Calculated properties

[r2SCAN+D3(BJ)] Mo2SSe2Te (R3m): volume = 20.8 Å³/atom
[rev-vdW-DF2] BSe (R-3m), under biaxial strain of -2% in the (0001) plane: volume = 15.8 Å³/atom
[SevenNet-l3i5 (machine-learned potential)] Lu2ZnIn (P4/mmm) (remark: doubtful: it relaxed to a cell whose proportions differ from the given one's by over 8%): volume = 23.4 Å³/atom
[MACE-MPA-0+D3(BJ) (machine-learned potential)] Nb2O5 (Pmmn): volume = 14.5 Å³/atom [lab value: Nb2O5 (C2/c): volume = 11.91 Å³/atom (diffraction)]
[LDA] In4GaN5 (Imm2): volume = 14.4 Å³/atom
[r2SCAN+rVV10] HgCd3Se3Te (P3m1): volume = 30.0 Å³/atom
[rev-vdW-DF2] BaSe3 (Cmcm): volume = 34.0 Å³/atom [lab value: BaSe3 (P-421m): volume = 28.15 Å³/atom (diffraction)]
[HSE06] Cu2HgIn2SeS4 (Cm): volume = 23.0 Å³/atom
[r²SCAN] kesterite Cu2CdGeS4 (I-4): volume = 19.8 Å³/atom [lab value: Cu2CdGeS4 (Pmn21): volume = 19.85 Å³/atom (diffraction)]
[LDA] CsNa2SbO4 (I-42m): volume = 17.1 Å³/atom
[MACE-MPA-0 (machine-learned potential)] Au5Pb (R32): volume = 19.9 Å³/atom
[PBEsol] CoNiAgIr (Pmm2): volume = 13.2 Å³/atom
[PBEsol] ScAg3As2O8 (C2/m), at 8 GPa: volume = 12.3 Å³/atom
[PET-MAD-S 1.6 (machine-learned potential)] L10 TiGa: volume = 15.5 Å³/atom
[MACE-MPA-0 (machine-learned potential)] Zn2SnSiAs3P (P1): volume = 23.5 Å³/atom
[LDA] SnCd3Te4 (I-42m): volume = 35.1 Å³/atom
[MS-PBEl] YScHf (I4mm): volume = 26.4 Å³/atom
[HSEsol] Li2LaAlO4 (I-42m): volume = 10.9 Å³/atom
[r²SCAN] CsNa2SbSe3S (Cm): volume = 32.9 Å³/atom
[HSE06] AlMo7 (P4/mmm): volume = 15.3 Å³/atom
[vdW-DF-C09] scheelite-type BaMoO4 (I41/a): volume = 16.3 Å³/atom [lab value: volume = 16.67 Å³/atom (298 K, diffraction)]
[MACE-MPA-0 (machine-learned potential)] MgAg2SnTe4 (I-4), uniaxial strain ε = +2.4% along [100]: volume = 34.8 Å³/atom
[PET-MAD-S 1.6 (machine-learned potential)] Ti6ZnSn2 (P-62m) (remark: doubtful: it relaxed to a cell whose proportions differ from the given one's by over 8%): volume = 17.9 Å³/atom
[HSE06] Cu2Al2TeSeS2 (P1): volume = 21.5 Å³/atom